Computed values

With DFT (r2SCAN), we obtain for Na1 O2 Tl1 [#166] a bulk modulus of 88 GPa. With r²SCAN+rVV10, we obtain for Cu1 Lu1 Se2 [#156] a bulk modulus of 75 GPa. Calculations on Li1 Lu1 S2 [#166] with DFT (r2SCAN) yield a bulk modulus of 54 GPa. With DFT (r2SCAN), we obtain for CdSnO3 [Pnma] a bulk modulus of 186 GPa. Experimentally, CdSnO3 (phase not stated) has a bulk modulus of 185 GPa. Calculations on L10 CoPt with DFT (r2SCAN) yield a bulk modulus of 230 GPa. With r²SCAN+rVV10, we obtain for Ba1 Bi1 K1 [#194] a bulk modulus of 23 GPa. With DFT (r2SCAN), we obtain for K2Zn(CO3)2 [C2/m] a bulk modulus of 64 GPa. Calculations on As2 Ba1 O8 Zr1 [#12] with DFT (r2SCAN) yield a bulk modulus of 52 GPa. With r²SCAN+rVV10, we obtain for Na2PtH6 [Fm-3m] a bulk modulus of 28 GPa. Calculations on alpha-Ga2O3 [R-3c] with DFT (r2SCAN) yield a bulk modulus of 235 GPa. When Ga2O3 (R-3c) is measured, the bulk modulus is 220 GPa (powder, synchrotron X-ray diffraction in a diamond-anvil cell). Calculations on MgInGaO4 [R3m] with DFT (r2SCAN) yield a bulk modulus of 169 GPa. With r²SCAN+rVV10, we obtain for Br3 Cl6 Sc1 [#148] a bulk modulus of 7 GPa. Calculations on B2 Gd1 Ni3 [#191] with DFT (r2SCAN) yield a bulk modulus of 195 GPa. With DFT (r2SCAN), we obtain for EuNbN2 [R-3m] a bulk modulus of 208 GPa. With DFT (r2SCAN), we obtain for hafnium titanate [#13] a bulk modulus of 154 GPa. Experiment gives HfTiO4 (columbite-type (alpha-PbO2), disordered cations, Pbcn) a bulk modulus of 147 GPa (ceramic, 300 K, high-pressure x-ray diffraction). Calculations on BaI2·H2O [#62] with r²SCAN+rVV10 yield a bulk modulus of 24 GPa.